r2SCAN+rVV10 run on Mg2TlSn2As5 in P1 finished: average volume per atom = 27.9 Å³ per atom
DFT (r2SCAN) run on Co2Ir5Zn (0001) in P-6m2, slab: large finished: E_ads(N) from r2SCAN = -0.27 eV, E_ads(O) from r2SCAN = 0.30 eV, E_ads(N) − E_ads(O) (r2SCAN) = -0.56 eV
r2SCAN+rVV10 run on CsCd4As3 in P4/mmm finished: average volume per atom = 27.3 Å³ per atom; vs experiment: volume = 27.29 Å³/atom (200 K, diffraction)
DFT (r2SCAN) run on Zn4BeS5 in I-4m2 finished: enthalpy of formation = -1.01 eV/atom
hybrid DFT (HSE06) run on Cd5Al6O14 in Cmc21 finished: calculated direct gap Eg^dir = 3.46 eV
DFT (r2SCAN) run on Bi2MgO6 in I4/m finished: surface energy of the most stable facet and termination = 0.37 J/m^2
DFT (r2SCAN) run on HfTaB2C in R3m finished: magnetic moment = 0.00 Bohr magnetons per atom
DFT (r2SCAN) run on ScMg2Ni in Pmmm finished: density = 3.24 g/cc, decomposition energy ΔEd (compound minus competing phases) = 1 meV atom⁻¹, cohesion energy = 3.26 eV/atom, DOS(EF) = 0.47 per eV per atom
DFT (r2SCAN) run on Mg2ZnBN3 in P63/mmc, neutral N vacancy, N-rich finished: defect formation enthalpy ΔHf = 3.26 eV
r2SCAN+rVV10 run on Tl6W2TeO18 in P21 finished: average volume per atom = 13.2 Å³ per atom
r2SCAN+D4 run on LiB18N18 in P3m1, nonmagnetic calculation finished: average volume per atom = 8.8 Å³ per atom
DFT (r2SCAN) run on ZnBeTe2 in I-42d finished: average volume per atom = 25.5 Å³ per atom
DFT (r2SCAN) run on Y5Co4Al3 in Pm finished: average volume per atom = 19.7 Å³ per atom
r2SCAN+rVV10 run on B14As3P11 in P3m1 finished: magnetic moment = 0.00 Bohr magnetons per atom
r2SCAN+rVV10 run on TaNbO5 in P-1 finished: energy gain on self-trapping of an excess electron = 0.27 eV, self-trapped electron level depth = 0.85 eV
hybrid DFT (HSE06) run on LiInTe in P4/nmm finished: calculated direct gap Eg^dir = 0.97 eV, calculated Eg (with SOC) = 0.89 eV
DFT (r2SCAN) run on Sn4B2O11 in P-1 finished: bulk modulus B = 170 GPa
DFT (r2SCAN) run on Lu3YO6 in R3 finished: bulk modulus B = 160 GPa
r2SCAN+rVV10 run on ordered Be2PBr0.5Cl0.5 (001) in I-42m (remark: may be polar) finished: surface energy = 1.13 J/m^2
DFT (r2SCAN) run on ThHfO4 in P2/c finished: density = 9.68 g/cc, decomposition energy ΔEd (compound minus competing phases) = 48 meV atom⁻¹
HSE06, as a correction to r2SCAN+rVV10 run on Ba2Sr2ZrW3O6N6 (010) in Cc finished: ionization energy (HSE06) = 1.66 eV, depth of the HSE06 conduction band minimum below the vacuum level = -0.11 eV
DFT (r2SCAN) run on wadeite-type K2HfSi3O9 finished: average volume per atom = 14.1 Å³ per atom
DFT (r2SCAN) run on Ce3CdAlS7 in P63 finished: density = 4.71 g/cc, decomposition energy ΔEd (compound minus competing phases) = 20 meV atom⁻¹, cohesion energy = 5.01 eV/atom
DFT (r2SCAN) run on Sc3MgCu8 (11-22) in P3m1 finished: surface energy = 1.57 J/m^2